Benchmark for CuNi(CN)4 (Cmcm)

Highest zone-center phonon (calculated without LO-TO splitting). Calculations give 2267 cm⁻¹ with r2SCAN+rVV10. In the lab it is 2209 cm⁻¹ (powder, 295 K, Raman).

Band gap. Calculations give 0.41 eV with rVV10, 3.70 eV with HSE06+D3(BJ), 7.07 eV with CAM-B3LYP, 1.05 eV with r2SCAN+D3(BJ), 1.87 eV with rev-vdW-DF2+U, 0.40 eV with PBEsol+SOC, 1.20 eV with r2SCAN+rVV10 and 3.83 eV with HSE06. In the lab it is 2.7 eV (powder, diffuse reflectance edge).